DFT results

Q: What does DFT-LDA give for CdCl2 (R-3m, #166) (biaxially strained by +0.75% in the (0001) plane)?
A: The strain energy is 0.567 meV per atom and the avg. in-plane stress (+ = tension) is 0.517 GPa.

Task: estimate the DFT (PBE) result for Zn2SnGeO6 (R3, #146) (biaxially strained by +1% in the (0001) plane).
Answer: average volume per atom 11 Å³ per atom

Q: What does DFT (PBEsol) give for EuPbSeTe (R3m, #160) (biaxially strained by -0.75% in the (0001) plane)?
A: The net magnetization is 1.8 Bohr magnetons per atom.

Q: What does DFT (PBE) give for Ge2BiSb3S8 (C222, #21)?
A: The average volume per atom is 24 Å³ per atom.

Task: estimate the DFT (PBE) result for Ta2FeC2 (P4/mbm).
Answer: theoretical lowest unoccupied minus highest occupied band energy on the Brillouin-zone sampling grid (can exceed the band gap, 0 if smaller than 0.1 eV) 0.00 eV

Q: What does PET-OMat-S (machine-learned potential) give for MoCr3O8 (Pm)?
A: The lowest zone-centre optic mode frequency (negative when imaginary) is -31.35 1/cm.

Q: What does PET-OMat-S (machine-learned potential) give for CuBaH3 (Pm-3m)?
A: The average volume per atom is 12 Å³ per atom.

Q: What does DFT (PBE) give for a sheet of Ge2PbC3?
A: The theoretical band-gap energy is 0.0 eV.

In experiments on unstrained ZnTe (zinc blende, F-43m), the highest zone-centre phonon is 177 cm⁻¹ (single crystal, 300 K, off-resonance Raman).
Task: estimate the bond-order (force field) result for ZnTe (P6422) (+2.25% biaxial strain in the (0001) plane) (remark: doubtful: it relaxed to a cell whose proportions differ from the given one's by over 8%; without LO-TO splitting).
Answer: highest Γ-point phonon frequency 247 1/cm

When NiBr2 (R-3m) is measured, the band gap is 3.5 eV (single crystal, 100 K, photoconductivity).
Task: estimate the r²SCAN0 result for NiBr2 (R-3m).
Answer: theoretical band-gap energy 4.7 eV

As measured, unstrained HfO2 (monoclinic, P21/c) has a band gap of 5.7 eV.
Task: estimate the HSE06@PBE result for tetragonal HfO2 (+3% strain along [001], no Poisson relaxation).
Answer: theoretical band-gap energy 6.5 eV

Q: What does EAM (force field) give for WMoAl10 (P312)?
A: The compression modulus is 69 GPa.

Q: What does DFT (PBEsol) give for BaSrHfZrO6 (Pmmm, #47) (under +0.75% shear between [001] and [010]) (remark: doubtful: the cells may differ in a second way, such as a distortion that only some of them made, so their differences needn't come from the stated change)?
A: The mean NN distance is 2.212 angstrom, the shortest Hf–X distance (X in the first shell) is 2.064 angstrom and the longest Hf bond length in the first coordination shell is 2.084 angstrom.

Q: What does MACE-MPA-0 (machine-learned potential) give for InAl2Sb3 (Cm)?
A: The enthalpy of formation is -0.1 eV/atom.

Q: What does MACE-MPA-0 (machine-learned potential) give for InPtAgGa (F-43m, #216)?
A: The elastic modulus C11 is 64.07 GPa, the elastic modulus C12 is 101.9 GPa and the elastic modulus C44 is -142.2 GPa.

Task: estimate the SevenNet-l3i5 (machine-learned potential) result for Ti3Al5 (Pmmm) (+2% uniaxial strain along [100]).
Answer: strain energy 1.539 meV per atom and axial stress under uniaxial loading (tensile positive) 1.576 GPa